Calculated properties

## Ga2AlP3 (P3m1)
PBEsol results
hole mass (harmonic mean over directions): 0.242 m_e

## ordered Mg₀.₅Zn₀.₅Se (P3m1)
PBE results
hole mass (harmonic mean over directions): 0.345 m_e

## calcium zinc phosphide CaZn₂P₂ (P-3m1), -1% uniaxial strain parallel to [0001]
RPBE+D3 results
hole mass (harmonic mean over directions): 0.232 m_e
energy relative to the unstrained cell: 0.671 meV/atom
uniaxial stress, positive in tension: -1.020 GPa

## zinc-blende BP (F-43m)
PBE results
hole mass (harmonic mean over directions): 0.282 m_e
shear modulus (Hill average): 162.2 GPa
Young's modulus (Hill average): 364.6 GPa
elastic constant C11: 339.7 GPa
elastic constant C12: 72.77 GPa
experiment: shear modulus 136 GPa, Young's modulus 362 GPa (polycrystal, nanoindentation), C11 315 GPa (cubic, single crystal, 298 K), C12 100 GPa (zincblende, 298 K, Brillouin scattering)

## ordered Mg₀.₅Hg₀.₅S (P-4m2), -1% biaxial strain parallel to (001)
PBE results
hole mass (harmonic mean over directions): 0.361 m_e
energy relative to the unstrained cell: 0.789 meV/atom
mean in-plane stress, positive in tension: -0.486 GPa

## Ca3NSb (Pm-3m), -1% biaxial strain in the (111) plane
r²SCAN results
hole mass (harmonic mean over directions): 0.206 m_e
energy relative to the unstrained cell: 2.115 meV/atom
mean in-plane stress, positive in tension: -1.510 GPa

## rock-salt PbSe (Fm-3m), +2.25% biaxial strain in the (001) plane, other dimensions held
PBEsol results
hole mass (harmonic mean over directions): 0.115 m_e
energy relative to the unstrained cell: 12.15 meV/atom
mean in-plane stress, positive in tension: 2.891 GPa
experiment: unstrained PbSe (halite, Fm-3m): hole mass 0.34 m_e

## cristobalite-like boron phosphate, +3% biaxial strain parallel to (100)
PBE results
hole mass (harmonic mean over directions): 3.891 m_e

## perovskite potassium magnesium hydride, -2.25% uniaxial strain parallel to [111]
PBE+D3(BJ) results
hole mass (harmonic mean over directions): 0.681 m_e
energy relative to the unstrained cell: 1.966 meV/atom
uniaxial stress, positive in tension: -2.157 GPa

## defect chalcopyrite ZnGa2S4 (I-4)
r²SCAN results
hole mass (harmonic mean over directions): 0.472 m_e

## NaPCO (R3m)
PBEsol results
hole mass (harmonic mean over directions): 1.270 m_e

## indium gallium aluminum phosphide InGaAlP₃ (P3m1)
r2SCAN+D3(BJ) results
hole mass (harmonic mean over directions): 0.276 m_e
shear modulus (Hill average): 45.88 GPa
Young's modulus (Hill average): 116.5 GPa
elastic constant C11: 152.1 GPa
elastic constant C12: 52.54 GPa